Computed values

compound	symmetry	system	method	remark	result	observed
L11 NiCu (11$\bar{2}$0)	-	film 6.2 angstroms in thickness	EAM (force field)	-	E$_{surf}$ 2.79 J/m²	-
ZnS	#156	chlorine incorporated on the sulfur sublattice (site 8 of 8), 12.5% Cl-doped	HSE03	-	calculated maximum gap around the Fermi energy 1.253 eV; calculated ε(lowest unoccupied) − ε(highest occupied) 0.000 eV	undoped ZnS (phase not stated): band gap = 3.68 eV (300 K, direct)
InGaAl2O6	R3	neutral Ga vacancy, 40-atom cell	DFT-PBEsol	-	average outward displacement of the defect's nearest neighbors 0.182 angstrom; maximum change in position of a host atom 0.432 angstrom	-
W$_{2}$S$_{3}$Te	#26	freestanding sheet, 1L	r2SCAN+rVV10	-	m$_{e}$* 0.44 m0	-
Nb$_{3}$CN$_{2}$ (010)	#38	film 4.6 angstroms in thickness	DFT-r2SCAN	-	E$_{surf}$ 3.32 J/m²	-
wurtzite GaP	P63mc	(11-20) surface, 5.8 Å film	PBE+D3	doubtful: it includes the strain energy of another functional's geometry	E$_{surf}$ 0.91 J/m²	GaP (F-43m): surface energy = 0.94 J/m² ((110) face, fracture energy, fracture experiments)
NbZrTa$_{2}$HfC$_{5}$ (010)	#44	film 9.0 angstroms in thickness	MACE-MPA-0 (machine-learned potential)	-	E$_{surf}$ 1.91 J/m²	-
Ag	Fm-3m	(111) surface, 12.0 Å film	SCC-DFTB (tight binding)	-	near-Fermi-level density of states (DOS, window half-width ≈ 0.2 eV) 0.356 states/eV per atom	-
β-Ge$_{3}$N$_{4}$ (0001)	#176	film 4.6 angstroms in thickness	HSE06@PBE	-	CBM depth below vacuum 5.46 eV	-
B1 ZnO	-	-	DFT (LDA)	-	atomic volume 9.4 Å³/atom	ZnO (P63mc): volume = 11.90 Å³/atom (293 K, diffraction)
Mo2Re	Fmmm	-	DFT-PBEsol	-	lattice parameter along the a axis 3.103 angstrom; unit-cell edge length b 4.410 angstrom; unit cell dimension c 13.24 angstrom; ρ$_{calc}$ 13.87 g cm⁻³; average nearest-neighbor distance 2.690 angstrom; smallest interatomic separation 2.690 angstrom	-
Al$_{3}$GaN$_{4}$	#6	scandium incorporated on the aluminum sublattice (site 2 of 3), 8.33% Sc-doped	DFT-PBEsol	-	calculated maximum gap around the Fermi energy 3.490 eV; calculated ε(lowest unoccupied) − ε(highest occupied) 3.490 eV	Al0.75Ga0.25N (alloy, wurtzite, P63mc): band gap = 5.25 eV (film, 300 K, deep-UV photoluminescence)
ZrHf$_{2}$SSe$_{5}$	#8	freestanding sheet, 1L	HSE06@PBE	-	calculated band gap 1.50 eV	-
AlScMgO$_{4}$ (11$\bar{2}$0)	#160	film 8.1 angstroms in thickness	DFT (LDA)	-	CBM depth below vacuum 2.36 eV	-
HfOTe	P3m1	N substituting for O, 16.7% N	DFT-PBEsol	-	near-Fermi-level density of states (DOS, window half-width ≈ 0.4 eV) 0.220 states/eV per atom	-
Sn$_{2}$GeSiO$_{8}$	#5	aluminum incorporated on the tin sublattice, sublattice concentration 1/4	DFT-r2SCAN	-	calculated maximum gap around the Fermi energy 3.272 eV; calculated ε(lowest unoccupied) − ε(highest occupied) 0.121 eV	-
TaGeSi	#153	-	DFT-PBE	-	near-Fermi-level density of states (DOS, window half-width ≈ 0.4 eV) 0.304 states/eV per atom	-
Tl$_{2}$O	#166	-	PBE+D4	doubtful: it includes the strain energy of another functional's geometry	ΔE$_{f}$ -0.57 eV/atom	formation enthalpy = -178.7 kJ/mol (298 K)
CaCuP	P63/mmc	neutral Ca vacancy, 24-atom cell	DFT-PBEsol	-	average outward displacement of the defect's nearest neighbors -0.022 angstrom; maximum change in position of a host atom 0.074 angstrom	-
tetragonal GaAgS$_{2}$	-	selenium incorporated on the sulfur sublattice, sublattice concentration 1/16	DFT-r2SCAN	-	lattice parameter along the a axis 5.773 angstrom; unit cell dimension c 10.42 angstrom; average of the 4 shortest interatomic distances from the doping site 2.528 angstrom; atomic volume change ΔΩ/Ω$_{0}$ 0.890 %	-
Mg$_{2}$Si (110)	#225	film 9.0 angstroms in thickness	DFT-r2SCAN	-	E$_{vac}$ − E$_{VBM}$ 3.98 eV	-
GaNbO4	C2/m	(110) surface, 3.6 Å film	DFT-PBE	-	CBM depth below vacuum 4.17 eV	-
Ga2GeSiO7	Cm	(010) surface, 12.4 Å film	MACE-MPA-0 (machine-learned potential)	-	E$_{surf}$ 1.26 J/m²	-
MnPtS4	P2/m	sheet, 1 layer	DFT (LDA)	-	net magnetic moment μ 0.50 Bohr magnetons per atom	-
Nb$_{5}$CN$_{4}$ (110)	#87	film 9.9 angstroms in thickness	DFT-PBEsol	-	work function φ 3.28 eV	-
Heusler AlRu$_{2}$Ti	-	lithium incorporated on the ruthenium sublattice, sublattice concentration 1/16	DFT-PBEsol	-	substitution energy E$_{sub}$ 0.96 eV	-
In (001)	#225	film 21.6 angstroms in thickness	DFT-PBEsol	-	work function φ 4.05 eV	In (phase not stated): work function = 4.12 eV (polycrystal or average over low-index faces)
ScAlIn2O6	R3	-	DFT-PBEsol	-	ΔE$_{f}$ -2.47 eV/atom	-
PtNiGe2	Pmc21	(010) surface, 12.1 Å film	DFT-PBEsol	-	work function φ 4.61 eV	-
Fe3Si	Fm-3m	-	SevenNet-l3i5 (machine-learned potential)	-	atomic volume 11.0 Å³/atom	volume = 11.34 Å³/atom (diffraction)
Ti$_{3}$HfN$_{4}$	#166	neutral missing titanium atom (site 1 of 2), supercell size: 32 atoms	DFT-PBEsol	doubtful: the average over energy may be far from the value at the Fermi level itself, and can even change the other way	near-Fermi-level density of states (DOS, window half-width ≈ 0.4 eV) 0.367 states/eV per atom	-
MoWO$_{6}$	#6	freestanding sheet, 1L	rev-vdW-DF2	doubtful	CBM depth below vacuum 7.24 eV	-